DFT results

* MnFe$_5$Ni$_2$ (Pmmm, no. 47): MACE-MPA-0 (machine-learned potential) (remark: without LO-TO splitting) top optical phonon 270 cm-1
* La$_4$GeAsSe$_2$ (P2/m, no. 10): HSE06 density of states within about 0.2 eV of the Fermi level 0.214 states/eV per atom
* Cd$_7$Se$_3$Te$_4$ (R3m, no. 160): Stillinger-Weber (force field) lowest optical phonon at the zone centre (negative if imaginary) 24.30 cm⁻¹
* UAs (Pm-3m): r2SCAN density of states within about 0.2 eV of the Fermi level 0.655 states/eV per atom, mean Fermi velocity 1.624 10⁵ m/s, spin polarisation near the Fermi level 90.44 %, largest spin moment on one atom 2.791 μB; vs observed: UAs (phase not stated): ordered moment = 1.89 μB (for U, 78 K, neutron diffraction)
* Co$_2$Ag$_2$Rh$_3$ (Cm, no. 8), on the lattice of Co2Ag2Cu3: HSEsol net moment 0.99 μB/atom
* CdI2-type HfSe$_2$: GW (G0W0 from PBE) calculated band gap 1.28 eV; vs observed: band gap = 1.13 eV (1T octahedral layered)
* hexagonal WC (P-6m2): MACE-MPA-0 (machine-learned potential) energy relative to the P4/nmm structure -363.6 meV/atom
* Sn3ZnS4 (R-3m): r2SCAN lattice constant a 3.974 Å, lattice constant c 39.22 Å, density 5.107 g/cm³, mean distance to the nearest neighbour 2.788 Å